Calculated properties

r2SCAN+U gives CrPO₄ (Pnma) a volume of 10.5 Å³/atom. Experiment gives CrPO4 (Imma) a volume of 11.74 Å³/atom (diffraction). DFT (r2SCAN) gives BaSr7Ca4 (Cm) an electrons per atom (filled shells, Ba 5p) of 6.0 and a band centre from the Fermi level (filled shells, Ba 5p) of -14.62 eV. hybrid DFT (HSE06) predicts that CsMn(NO₂)₃ (R3) has a theoretical band gap of 4.06 eV. DFT (r2SCAN) gives Li₈Ta₂O₉ (P1̄) a theoretical least direct gap with spin-orbit coupling of 4.48 eV. DFT (r2SCAN) predicts that La₂Rh₄AlGe₃ (P4̄m2) has an elastic constant (C11) of 174 GPa, an elastic constant (C12) of 119 GPa, an elastic constant (C13) of 118 GPa, an elastic constant (C33) of 175 GPa, an elastic constant (C44) of 51.0 GPa and an elastic constant (C66) of 33.7 GPa. DFT (r2SCAN) gives Ca₂Ir₂AlSn₃ (Cm) a reflectance (450 nm) of 42 %, a reflectance (550 nm) of 46 %, a reflectance (633 nm) of 48 % and a reflectance (650 nm) of 50 %. r2SCAN+rVV10 gives La₃MgO (Imm2) a colour CIELAB (L*) of 82, a colour CIELAB (a*) of -1, a colour CIELAB (b*) of 7 and a colour CIELAB (C*) of 7. DFT (r2SCAN) predicts that La₂Co₃ZnGe₄ (P4̄m2) has a states at the Fermi level per eV per atom of its element (La 5d) of 0.61, a states at the Fermi level per eV per atom of its element (La 4f) of 0.092, a states at the Fermi level per eV per atom of its element (Co 3d) of 1.00, a states at the Fermi level per eV per atom of its element (Zn 3d) of 0.008, a states at the Fermi level per eV per atom of its element (Ge 4s) of 0.026 and a states at the Fermi level per eV per atom of its element (Ge 4p) of 0.31. DFT (r2SCAN) gives CaLa₂F₈ (C2/m) an elastic constant (C44) of 59.7 GPa, an elastic constant (C55) of 38.9 GPa, an elastic constant (C66) of 39.4 GPa, an elastic constant (C15) of -25.0 GPa, an elastic constant (C25) of 7.2 GPa and an elastic constant (C35) of 5.2 GPa. DFT (r2SCAN) predicts that Mg₃Pt₄Si₂ (C2/m) has a reflectance (450 nm) of 56 %, a reflectance (550 nm) of 64 %, a reflectance (633 nm) of 66 % and a reflectance (650 nm) of 66 %. DFT (r2SCAN) predicts that SrMnSbF (P4/nmm) has a bulk over shear modulus of 1.73, a longitudinal sound speed of 4.07 km/s, a transverse sound speed of 2.33 km/s, a mean sound speed of 2.58 km/s, a Debye temperature of 274 K and a minimum lattice thermal conductivity of 0.62 W/(m K). DFT (r2SCAN) gives Rh₂AuGa₂ (P4/mbm) a resistivity times mean free path along worst axis of 14.2 ×10⁻¹⁶ Ω m².